DFT results

rev-vdW-DF2 gives Ge₂Sc₂Te₅ in P-3m1 a formation enthalpy of -0.70 eV per atom.
rSCAN predicts that ordered W₀.₅Mo₀.₅N in P-3m1 (+1% biaxial strain in the (0001) plane, other dimensions held) has a DOS within ~0.2 eV of EF of 0.430 states/eV per atom and a Fermi-surface average of vF of 7.462 10⁵ m/s.
GGA-PBEsol gives GeSc₂Se₂Te₂ in Imm2 (-0.5% uniaxial strain along [010]) a volume of 25.2 Å^3/atom.
In experiments on SiC (3-layer polytype, F-43m), the highest zone-centre phonon is 795 cm⁻¹ (Raman). PET-OMAD-S (machine-learned potential) predicts that 4H-carborundum (remark: without LO-TO splitting) has a maximum zone-center phonon frequency (no LO-TO splitting) of 899 cm⁻¹.
GGA-PBEsol gives AsGa₂InSb₂ in P3m1 a D_calc of 5.552 g/cm^3, an average nearest-neighbour interatomic distance of 2.618 Å, an a-axis lattice constant of 4.316 Å, a c of 10.62 Å and a ⟨dNN⟩ (In site, 4-fold coordination) of 2.707 Å.
GGA-PBEsol gives ordered Hf₀.₅Zr₀.₅S₂ in I-4m2 a bulk modulus K of 57 GPa.
GGA-PBE gives SnSi7 in R3m a volume of 22.1 Å^3/atom.
In the lab, Cu (Fm-3m) shows a volume of 11.81 Å³/atom (diffraction). GGA-PBEsol predicts that copper has a volume of 11.3 Å^3/atom.
rev-vdW-DF2 gives B12GeC2 in Cm (-2.4% uniaxial strain along [001]) an electron effective mass of 0.46 m_0.
MACE-MPA-0 (machine-learned potential) predicts that AlNNb in P31m (remark: without LO-TO splitting) has a maximum zone-center phonon frequency (no LO-TO splitting) of 508 cm⁻¹.
GLLB-SC gives Ge₂N₂O in Imm2 (-1.5% uniaxial strain along [010]) a calculated band-gap energy of 4.32 eV.
GGA-PBE gives ordered Ge₀.₂₅Si₀.₇₅ in Pmn2₁ (+3% biaxial strain in the (010) plane) a calculated lowest direct band-gap energy E_dir of 0.357 eV.
HSE06@PBE predicts that Li2NbBiO6 in R3 (-2.4% uniaxial strain along [1-100], other dimensions held) has a calculated band-gap energy of 2.97 eV.
r²SCAN predicts that AgAuCuSn in P3m1 (-3% biaxial strain in the (0001) plane) has a volume of 19.3 Å^3/atom.
GGA-PBE gives PbSrHf2O6 in Pmm2 a formation enthalpy of -2.90 eV per atom.
GGA-PBEsol predicts that ordered Sc₀.₅In₀.₅N in P-4m2 has an electron effective mass of 0.27 m_0.